| Crystal | Symmetry | Theory | Remark | E_form [eV per atom] | experiment |
|---|---|---|---|---|---|
| Ag₂Gd | I4/mmm, tetragonal | BEEF-vdW, with its ensemble's spread | - | -0.28 | - |
| GaTi₂N | P6₃/mmc, hexagonal | r2SCAN+D3 | - | -1.37 | - |
| L12 FePd3 | Pm-3m | vdW-DF3-opt2 | - | -0.09 | formation enthalpy = -63.99 kJ/mol (high-temperature direct synthesis calorimetry) |
| RbClO₃ (rubidium chlorate) | R3m, rhombohedral | r²SCAN | - | -0.81 | formation enthalpy = -392.5 kJ/mol (298 K) |
| ThS (thorium monosulfide) | Fm-3m, cubic | r²SCAN | - | -2.03 | formation enthalpy = -395.4 kJ/mol (298.15 K) |
| B2 IrY | Pm-3m, cubic | r2SCAN, corrected for spin-orbit coupling | - | -0.84 | formation enthalpy = -132 kJ/mol (powder, direct synthesis calorimetry at 1473 K) |
| Ag₅IO₆ (silver orthoperiodate) | R-3c, rhombohedral | PBE+D3 | - | -0.16 | - |
| Bi₂Mg₂Ca | P-3m1, trigonal | revPBE+D3 | - | -0.55 | - |
| Ba₂TiGe₂O₈ (barium titanium germanate) | Cmm2, orthorhombic | r2SCAN+D3 | - | -2.72 | - |
| Cu3Au-type Cu₃Pd | - | rev-vdW-DF2 | - | -0.10 | - |
| fluorite-type LuH2 | Fm-3m | HSE06+D3 | - | -0.80 | formation enthalpy = -49.5 kcal/mol (from dissociation pressures) |
| lithiophilite (lithium manganese phosphate) | - | PBEsol | - | -2.12 | - |
| CsErZnSe3 | Cmcm | optB88-vdW | - | -1.49 | - |
| Pb₂VO₈Se₂Cl | P2₁, monoclinic | optB86b-vdW | - | -1.46 | - |
| tetragonal bismuth oxyiodide | P4/nmm, tetragonal | vdW-DF2 | - | -1.04 | - |
| Pt2Si | I4/mmm | MACE-MPA-0 (a learned potential that was trained on PBE), at its own relaxed structure and not DFT's | in space group Fm-3m | -0.73 | formation enthalpy = -190 kJ/mol (298.15 K, calorimetry) |
| FeB-type PtY | - | HSE06, corrected for spin-orbit coupling | - | -1.32 | formation enthalpy = -208 kJ/mol, or -1.078 eV/atom (powder, direct synthesis calorimetry at 1473 K) |
| Sr2Nb2O7 | Cmc21 | r2SCAN+D3 | - | -3.23 | - |
| half-Heusler NiDySb | - | LDA | - | -0.99 | - |
| Bi3O4Cl | C2/c | r²SCAN | - | -1.35 | - |
| antifluorite Na2Se | Fm-3m | optB88-vdW | - | -1.16 | formation enthalpy = -343 kJ/mol (reaction calorimetry in liquid ammonia) |
| CeAl2 | Fd-3m | optB86b-vdW | - | -0.45 | formation enthalpy = -150 kJ/mol (powder, 300 K, direct isoperibol calorimetry) |
| Na2B8O13 | P21/c | vdW-DF-cx | - | -2.46 | formation enthalpy = -1413.2 kcal/mol (298 K) |
| δ-titanium hydride | Fm-3m, cubic | HSE06 | - | -0.52 | formation enthalpy = -144.4 kJ/mol (powder, experimental value quoted from a compilation) |
| CdP₄ (cadmium tetraphosphide) | P2₁/c, monoclinic | PBE0 | - | -0.13 | - |
| GaF3 | R-3c | vdW-DF2 | - | -2.72 | formation enthalpy = -278 kcal/mol (single crystal, 298 K) |
| full-Heusler Ni2HfSn | Fm-3m | vdW-DF3-opt2 | - | -0.51 | - |
| 1T-HfTe2 | P-3m1 | revTPSS | - | -0.85 | - |
| rhombohedral lanthanum aluminate | R-3c, rhombohedral | r2SCAN+rVV10 | - | -3.69 | formation enthalpy = -3588 kJ/mol for La2Al2O6, or -3.7185 eV/atom (298 K) |
| eta-Ni₂Ti₄O | - | MS2 | - | -1.10 | - |
| orthorhombic osmium diboride | Pmmn, orthorhombic | PBE+D3 | - | -0.23 | - |
| AgTlCs₂Br₆ | Fm-3m, cubic | HSE06 | - | -1.14 | - |